HSE06 gives LaLuCu2O2Te2 (P4mm) a calculated energy band gap of 1.94 eV. DD-RSH-CAM gives KNaTiF6 (P312) a calculated energy band gap of 12.56 eV. GW (G₀W₀@r²SCAN) predicts that zinc telluride (P6_3mc) (at p = 4 GPa) has a calculated energy band gap of 2.81 eV. When ZnTe (F-43m) at ambient pressure is measured, the band gap is 2.3 eV (bulk). r2SCAN predicts that Cs2O8IBr (I-4m2) (+1% biaxial strain in the (001) plane) has a cell length a of 5.934 Å, a unit cell dimension c of 14.66 Å, a D_calc of 3.865 g/cm3, an average nearest-neighbor distance ⟨d_NN⟩ of 1.937 Å, a distance from iodine to the closest atom in its first coordination shell of 1.774 Å and a longest I–X distance (X = first-shell neighbor) of 1.774 Å. r2SCAN predicts that Ag3AlGa2O6 (C2/m) (+2% axial strain in the [001] direction) has a static dielectric constant of 10.6. PBEsol predicts that foordite tin niobate (-2.4% axial strain in the [100] direction) has a calculated energy band gap of 1.69 eV. When unstrained SnNb2O6 (C2/c) is measured, the band gap is 2.3 eV. r2SCAN predicts that Sn2PbSi (I-42d) (-1% axial strain in the [110] direction) has a mean strain normal to the load axis of 0.247 %. HSE06 gives Zr8FeNiCo2 (P422) a calculated energy band gap of 0.00 eV. HSE06 gives Pb5S2Se3 (I4/mmm) ((001) biaxial strain, ε = +1.5%) a cell length a of 4.376 Å, a unit cell dimension c of 30.33 Å, a D_calc of 7.645 g/cm3, an average nearest-neighbor distance ⟨d_NN⟩ of 3.001 Å, a distance from lead to the closest atom in its first coordination shell of 2.930 Å and a longest Pb–X distance (X = first-shell neighbor) of 3.103 Å. PBEsol predicts that BaCaZr2O6 (Imm2) (remark: without LO-TO splitting) has a highest-frequency Γ mode without LO–TO splitting of 774 cm^-1. PBEsol gives MgCd3S4 (R3m) (remark: without LO-TO splitting) a highest-frequency Γ mode without LO–TO splitting of 360 cm^-1. r2SCAN predicts that In4AuAs5 (Imm2) has a V/N of 27.6 Å3/atom.